Calculated properties

CaMgTe2 (R-3m), biaxially strained by -3.6% in the (0001) plane by GGA-PBEsol → total energy per atom referenced to zero strain 20.58 meV per atom, mean in-plane stress (negative in compression) -3.381 GPa
Cl6CsNb (R-3m) by GGA-PBEsol (remark: doubtful) → directional harmonic mean hole mass ⟨1/mh*⟩⁻¹ 2.077 m₀
In4AlPAs4 (Imm2) by GGA-PBEsol → Hill shear modulus 29.88 GPa, Hill-averaged Young's modulus 77.05 GPa, VRH Poisson's ratio 0.289, hardness (Vickers, empirical estimate) 4.513 GPa, speed of sound (longitudinal, polycrystalline) 4.431 km s⁻¹
Pb2GeSn (R-3m) by HISS → lowest ω_opt(Γ) (< 0 if imaginary) 24.80 cm⁻¹
AlInAsBi (Pmm2) by DFT-LDA → formation enthalpy -0.07 eV atom⁻¹
FInMoO4 (C2/m), under an applied pressure of 3 GPa by HSE06+BSE → Eb^exc of the direct-exciton ground state 1.804 eV, spectral position of the lowest-energy bright exciton 4.088 eV, RI at 589 nm (incl. excitons) 1.910
AgAuTeY2 (P-6m2), under an applied pressure of 1.5 GPa by MACE-MPA-0 (machine-learned potential) (remark: without LO-TO splitting) → ω_max(Γ) 188 cm⁻¹
wurtsalt N2ZnZr (P3m1) by r²SCAN → calculated Eg 2.48 eV
Al3InSb4 (Pmm2), uniaxial ε_[100] = +1.6%, ε⊥ = 0 by r²SCAN → total energy per atom referenced to zero strain 2.347 meV per atom, uniaxial normal stress (compression negative) 1.506 GPa
SrNiCuZn (R3m) by r²SCAN → V/N 19.9 A^3/atom
CsErS2 (R-3m) by r²SCAN → maximum spin magnetic moment on a single atom 2.795 Bohr magnetons
CsNaS (P-6m2) by vdW-DF-cx → electron effective mass m* 0.29 m₀
CFO3Y (P-62m) by DFT-LDA → electron effective mass m* 1.71 m₀
Pd3Sc2Ti (Cmmm) by r²SCAN → formation enthalpy -0.77 eV atom⁻¹
Cd2OSe (Fdd2), in the Mn2OSe lattice by r²SCAN → calculated direct band gap 0.716 eV
RhTi3 (Pm-3n) by r²SCAN+D3(BJ)-ATM → formation enthalpy -0.44 eV atom⁻¹
CsRbNa2Ti2O6 (Amm2), +3.6% uniaxial strain along [100] by GGA-PBEsol (remark: without LO-TO splitting) → ω_max(Γ) 806 cm⁻¹
Ti3Zn (Pm-3n) by HISS → V/N 16.0 A^3/atom
Cu2MgY (Fm-3m) by WC → lowest ω_opt(Γ) (< 0 if imaginary) 90.04 cm⁻¹
fergusonite LaNbO4 (C2/c), biaxially strained by +2.4% in the (001) plane by HLE17 → calculated direct band gap 3.106 eV [experimental value: unstrained LaNbO4 (monoclinic fergusonite, C2/c): band gap = 4.35 eV (powder, UV-vis diffuse reflectance)]
Cu2S3 (Fdd2) by GGA-PBEsol → Hill shear modulus 27.04 GPa, Hill-averaged Young's modulus 73.42 GPa, VRH Poisson's ratio 0.358, speed of sound (longitudinal, polycrystalline) 5.360 km s⁻¹, speed of sound (shear waves, polycrystal) 2.521 km s⁻¹
BaCsP (P4/nmm) by GGA-PBEsol → directional harmonic mean hole mass ⟨1/mh*⟩⁻¹ 0.968 m₀, Hill shear modulus 5.49 GPa, Hill-averaged Young's modulus 14.79 GPa, elastic constant C11 28.34 GPa, elastic constant C12 4.47 GPa
PbSnTe4Zn2 (C2/m) by GGA-PBEsol → V/N 27.0 A^3/atom
O (P4_2/mnm) by DFT-LDA → V/N 15.4 A^3/atom